Calculated properties

TASK gives trigonal magnesium cadmium zinc sulfide MgCd3Zn2S6 in #156 a hole mass (harmonic mean over directions) of 0.662 m_e.

GLLB-SC gives CaGe2Te3 in Immm a hole mass (harmonic mean over directions) of 0.136 m_e.

LDA gives monoclinic magnesium silver scandium selenide MgAgScSe3 in #8 (in the MgAgGaSe3 lattice) (remark: doubtful) a hole mass (harmonic mean over directions) of 1.155 m_e.

rVV10 predicts that monoclinic C5H12N2S in #14 (pressurized to 0.5 GPa) has a hole mass (harmonic mean over directions) of 3.041 m_e.

r²SCAN+D3(BJ) gives trigonal Sn2TiS4Se2 in #156 a hole mass (harmonic mean over directions) of 0.525 m_e.

HSE06 predicts that rhombohedral MgAlGaHfO6 in #146 (remark: doubtful) has a hole mass (harmonic mean over directions) of 2.279 m_e.

PBEsol gives monoclinic potassium sodium silver oxide KNa2Ag3O6 in #12 a hole mass (harmonic mean over directions) of 1.750 m_e.

r2SCAN predicts that cubic cesium scandium silver hydride Cs2ScAgH6 in #225 (remark: doubtful) has a hole mass (harmonic mean over directions) of 1.124 m_e.

PBEsol predicts that orthorhombic magnesium boride MgB4 in #62 ((001) biaxial strain, ε = +2.4%) (remark: doubtful: the gap is so narrow that the bands may be inverted) has a hole mass (harmonic mean over directions) of 0.174 m_e.

LDA predicts that AgYS2 in R3m has a hole mass (harmonic mean over directions) of 0.495 m_e and a median energy of the optical transitions of 4.782 eV.

r²SCAN+D3(BJ) gives C2H4O2SSe in Pc (-2% uniaxial strain along [010]) (remark: doubtful) a hole mass (harmonic mean over directions) of 1.581 m_e.

r2SCAN gives trigonal Pb3Mg3S2Se4 in #164 a hole mass (harmonic mean over directions) of 0.240 m_e.

r2SCAN gives monoclinic K2Mn2STeSe in #8 a hole mass (harmonic mean over directions) of 0.518 m_e and a largest spin moment on one atom of 4.286 μB.

PBEsol predicts that tetragonal rubidium magnesium arsenide RbMg4As3 in #123 has a hole mass (harmonic mean over directions) of 0.710 m_e, a shear modulus (Hill average) of 15.50 GPa, a Young's modulus (Hill average) of 39.18 GPa, an elastic constant C11 of 79.94 GPa and an elastic constant C12 of 13.22 GPa.

r2SCAN gives orthorhombic magnesium zinc mercury telluride Mg2ZnHgTe4 in #38 a hole mass (harmonic mean over directions) of 0.247 m_e and an energy relative to the Pm order of -0.376 meV/atom.

v2-sregTM gives 3R-MoS2 in #160 (sheared by +1.5% between the [1-100] and [0001] axes) a hole mass (harmonic mean over directions) of 0.792 m_e. Experimentally, unstrained MoS2 (2H, P63/mmc) has a hole mass of 0.8 m_e (in the basal plane, 20 K, ARPES).